Crystal & System & Theory & Electron affinity χ [eV] & lab value \\
\hline
zincblende ZnSe & (110) surface plane, 8.0 Å thick film & PBEsol+D3(BJ) & 3.73 & electron affinity = 4.12 eV ((110) face, photoemission ionisation energy minus band gap) \\